Calculated properties

Mg2NaAlTe4 [I-42m, no. 121] | r2SCAN | atomic volume 34.0 Å³ per atom
TiFe2Cr [P4/mmm, no. 123] | PBEsol | atomic volume 11.6 Å³ per atom
Cd2Be2S3Se [Amm2], at 2.5 GPa | revTPSS | atomic volume 19.5 Å³ per atom
Nb3Ir [Pm-3n, no. 223], -0.5% biaxial strain in the (001) plane | MACE-MPA-0 (machine-learned potential) | atomic volume 17.3 Å³ per atom; vs experiment: unstrained Nb3Ir (Pm-3n): volume = 16.89 Å³/atom (diffraction)
Ni2CuSn [I4/mmm] | PBEsol | atomic volume 12.8 Å³ per atom; vs experiment: Ni2CuSn (Fm-3m): volume = 13.05 Å³/atom (diffraction)
Li2RhSb [F-43m] | SCAN | atomic volume 14.8 Å³ per atom
AlB4P3As2 [R3m, no. 160], at 6 GPa | PBEsol | atomic volume 13.3 Å³ per atom
ScPdIn [Cmcm] | PBEsol | atomic volume 18.6 Å³ per atom
ordered MgAgGaSe1.5S1.5 [P1, no. 1] | PET-OMat-S (machine-learned potential) | atomic volume 24.3 Å³ per atom
rock-salt GaN, +3% biaxial strain in the (110) plane | PET-OMat-S (machine-learned potential) | atomic volume 10.3 Å³ per atom; vs experiment: unstrained GaN (P63mc): volume = 11.52 Å³/atom (diffraction)
RbCaSbI6 [P312, no. 149], +0.75% biaxial strain in the (0001) plane | PBEsol | atomic volume 46.7 Å³ per atom
FeAu7 [Fm-3m, no. 225] | HSE06 (remark: not the ground state) | atomic volume 17.2 Å³ per atom
rock-salt CaSe | BEEF-vdW | atomic volume 27.1 Å³ per atom
Sc2ZnAl [P4/mmm, no. 123], +3% biaxial strain in the (110) plane | HSEsol | atomic volume 19.4 Å³ per atom
L10 AuCu | r2SCAN+SOC | atomic volume 14.4 Å³ per atom; vs experiment: volume = 14.39 Å³/atom (diffraction)
VPdS2 [R-3m] | PET-OMat-S (machine-learned potential) | atomic volume 16.0 Å³ per atom
PtSe6Br2 [P-1, no. 2] | optB88-vdW | atomic volume 27.3 Å³ per atom
GaS [R3m], +3% biaxial strain in the (0001) plane | r2SCAN+D4 | atomic volume 22.4 Å³ per atom; vs experiment: unstrained GaS (P63/mmc): volume = 21.57 Å³/atom (diffraction)
SnGeTiO6 [P312] | revPBE0 | atomic volume 10.5 Å³ per atom
NiCu4 [C2/m, no. 12] | PET-OMat-S (machine-learned potential) | atomic volume 11.5 Å³ per atom
L12 Ni3Sn | PBEsol | atomic volume 12.4 Å³ per atom; vs experiment: volume = 13.03 Å³/atom (diffraction)
BaMnAs [P4/nmm] | vdW-DF-C09 | atomic volume 25.2 Å³ per atom
Be4CdTe5 [I-4m2, no. 119], +0.8% uniaxial strain along [001] | r2SCAN | atomic volume 25.0 Å³ per atom
SrCu2Te2 [Fmmm, no. 69] | HSE06 | atomic volume 24.7 Å³ per atom